Simulation summary

| Compound | Symmetry | Method | Volume [Å³/atom] | expt. |
|---|---|---|---|---|
| CO2BrCl | P2_1, No. 4 | HSE06+D3 | 23 | - |
| EuWO4 | I41/a | DFT-r2SCAN | 14 | - |
| RbK2ScF6 | P21/c | DFT-r2SCAN | 18 | - |
| NiFeP | P4/nmm, No. 129 | r2SCAN+rVV10 | 11 | - |
| Ba2MnTcO6 | P-6m2 | r2SCAN+U | 14 | - |
| YPaPt2 | Pmn21 | DFT-r2SCAN | 22 | - |
| Cs3Br2Cl3 | P4/mmm, No. 123 | DFT-r2SCAN | 44 | - |
| LaTaO4 (lanthanum tantalate) | C2/c, No. 15 | DFT-r2SCAN | 14 | LaTaO4 (Cmc21): volume = 13.61 Å³/atom (diffraction) |